triclinic S1 Sb6 Te8 in P-1, neutral vacant Sb site (Va<sub>Sb</sub>) (next to 6 Te), 30-atom host supercell, chemical potentials taken from the elemental phases by r2SCAN+D3(BJ) (remark: doubtful: it includes the strain energy of another functional's geometry) => formation energy 1.2 eV
C1b MnPtSb, neutral antisite Sb on the Pt sublattice (Sb<sub>Pt</sub>), 24-atom supercell by RPBE => density of states within about 0.4 eV of the Fermi level 0.327 states/eV per atom, spin polarisation near the Fermi level 13.86 %, net spin moment of the cell 34.71 μB, largest spin moment on one atom 4.026 μB
monoclinic HfO<sub>2</sub>(010) surface, 10.3 Å slab by PBEsol => mean distance to the nearest neighbour 2.014 Å, distance between the film's outermost nuclei 9.299 Å, shortest distance between two atoms 1.898 Å
rhombohedral BiFeO<sub>3</sub> by PBE => largest spin moment on one atom 3.523 μB [experimental value: ordered moment 3.9 μB (for Fe, give or take 0.2, including the spin that spreads onto neighbouring oxygen, at 5 K, by inelastic neutron scattering, on a single crystal)]
rhombohedral ordered In<sub>0.75</sub>Ga<sub>0.25</sub>N in R3m by PBEsol => volume 14 Å³ per atom
tetragonal Ca1 Hf1 O2 Te1(100) surface in I4mm, 3.8 Å slab by MACE-MPA-0+D3(BJ) (machine-learned potential) => surface energy 0.9 J/m²
layered hexagonal AlN in P63/mmc, (11-20) surface, 9.9 Å film by PBE => calculated band gap 2.2 eV [experimental value: bulk AlN (P63mc): band gap 6.0 eV (direct)]
O3-NaCoO<sub>2</sub>(11-20) surface in R-3m, 8.7 Å slab by r²SCAN => ionization potential 3.5 eV
tetragonal Bi1 Cu1 O1 Se1(100) surface in P4/nmm, 5.9 Å slab by MACE-MPA-0 (machine-learned potential) => surface energy 0.4 J/m²
orthorhombic Cd1 Mg1 O8 S2 in Amm2 by LDA (remark: doubtful: it includes the strain energy of another functional's geometry) => energy of mixing from MgSO4 and CdSO4 in the Cmcm structure 14.40 meV/atom
tantalum niobium silicide Ta<sub>2</sub>NbSi<sub>6</sub>, slab model of the (001) surface, ~13 Å thick ({0001} of the parent hexagonal lattice) by PBE => work function 4.3 eV
Ta2O5 in Cmmm, (010) surface, 19.7 Å film by PBE+rVV10L => ionization potential 5.6 eV
orthorhombic Be1 S2 Se1 Zn2(010) surface in Imm2, 5.6 Å slab by PBE0@PBE => ionization potential 6.8 eV
zinc blende GaAs(110) surface, 22.4 Å slab by optB88-vdW => electron affinity 4.6 eV [experimental value: electron affinity 4.07 eV (single crystal, (110) face, photoelectric threshold minus gap)]
hexagonal titanium germanide Ti<sub>5</sub>Ge<sub>3</sub> in P6<sub>3</sub>/mcm, neutral vacant Ti site (Va<sub>Ti</sub>) (8-fold site), in the titanium-rich limit, using a cell of 32 atoms by PW91 (remark: doubtful: it includes the strain energy of another functional's geometry) => formation energy 1.9 eV
tetragonal Ti-V-Mn-Fe compound TiVMnFe in P4mm by PBEsol => volume 12 Å³ per atom